1. Cd2PbS3 (Imm2), +1.5% axial strain in the [001] direction: mBJ theoretical band gap 2.74 eV
2. LiBiF6 (P312): HSE06 lowest optical phonon at the zone centre (negative if imaginary) 109.7 cm⁻¹
3. ordered In0.75Al0.25As0.25Sb0.75 (P3m1), same cell size and shape as Ga3AlAsSb3: r2SCAN (remark: doubtful: the gap is so narrow that the bands may be crossed or inverted) theoretical smallest direct gap 0.087 eV
4. ZrPtPb (F-43m): PBEsol electron effective mass 0.78 electron masses
5. AuBeLiZr (F-43m): HSE06 theoretical smallest direct gap 1.318 eV
6. AsB4P3 (P63mc): r2SCAN theoretical band gap 1.07 eV
7. beta-beryllium monoxide, +3% axial strain in the [100] direction: r2SCAN volume 7.2 Å³ per atom; vs measured: unstrained BeO (P42/mnm): volume = 6.97 Å³/atom (diffraction)
8. Ag2Pd (P-3m1): PBEsol+DMFT largest lasting moment of a d shell in the paramagnet 0.010 μB, largest instantaneous moment of a d shell 0.604 μB, mass enhancement of the quasiparticles 1.027
9. alpha-silver gallate (R-3m), (0001) biaxial strain, ε = -2%: HSE06 theoretical band gap 2.03 eV; vs measured: unstrained AgGaO2 (α, delafossite, R-3m): band gap = 2.38 eV
10. CuSiSn2Sr (I4mm), same cell size and shape as SrPtSn2Si: HSE06 theoretical band gap 0.00 eV
11. tungsten triselenide (Pm-3m): PET-OMAD-S (machine-learned potential) highest zone-centre vibration of the computed cell 324.6 cm⁻¹
12. AsCl3Sr3 (Pm-3m): PET-OMAD-S (machine-learned potential) longitudinal speed of sound in a polycrystal 4.377 km/s, transverse speed of sound in a polycrystal 2.496 km/s, elastic Debye temperature 262.4 K
13. ilmenite TiNiO3 (R-3): r2SCAN+rVV10 (remark: not the ground state) magnetic moment 0.40 μB per atom; vs measured: saturation moment per atom = 0.446 μB (in a saturating field, 1.5 K, pulsed-field magnetisation)
14. Al6N5As (P31m): PBEsol electron effective mass 0.26 electron masses
15. ilmenite-type lithium metaniobate, +2% (11-20) biaxial strain, out-of-plane dimension fixed: PBEsol (remark: without LO-TO splitting) highest zone-center phonon 765 cm⁻¹; vs measured: unstrained LiNbO3 (R-3): highest zone-centre phonon = 738 cm⁻¹ (powder, Raman scattering)
16. Al3Au4Sn (Im-3m): PET-OMat-S (machine-learned potential) (remark: doubtful: the cell is unstable against strain in DFT) elastic constant C11 79.94 GPa, elastic constant C12 84.28 GPa, elastic constant C44 -15.78 GPa
17. CdCl2O2Sn2 (C2/m), same cell size and shape as Sn2ZnO2Cl2: r2SCAN theoretical band gap 2.46 eV
18. barium hexafluoropalladate(IV) (Fm-3m): HSE06 theoretical smallest direct gap 4.610 eV, hole mass (harmonic mean over directions) 7.613 m_e, shear modulus (Hill average) 14.59 GPa, Young's modulus (Hill average) 39.24 GPa, elastic constant C11 103.9 GPa, elastic constant C12 11.19 GPa
19. ordered Cd0.25Hg0.75SbAs (R3m): PET-OMat-S (machine-learned potential) (remark: doubtful: it relaxed to a cell whose proportions differ from the given one's by over 8%) elastic constant C44 6.99 GPa, highest zone-centre vibration of the computed cell 219.6 cm⁻¹, energy of mixing from HgSbAs and CdSbAs in the R3m structure 10.20 meV/atom, Poisson's ratio (Hill average) 0.274, longitudinal speed of sound in a polycrystal 2.040 km/s, transverse speed of sound in a polycrystal 1.138 km/s
20. BiIn2LaSTe3 (Pm): PET-OMat-S (machine-learned potential) formation energy -0.69 eV per atom
21. sodium tin tribromide (Cmc21), (010) biaxial strain, ε = +1%: r2SCAN+rVV10 volume 31.9 Å³ per atom
22. Cu2NaTe2Tl (P-3m1): B1WC theoretical band gap 1.20 eV
23. AgAu2In (I4/mmm): PBEsol lattice constant a 4.188 Å, lattice constant c 8.133 Å, density 14.36 g/cm³, mean distance to the nearest neighbour 2.919 Å
24. HfRu2Sc2 (P-3m1): RPA@r2SCAN formation energy -0.36 eV per atom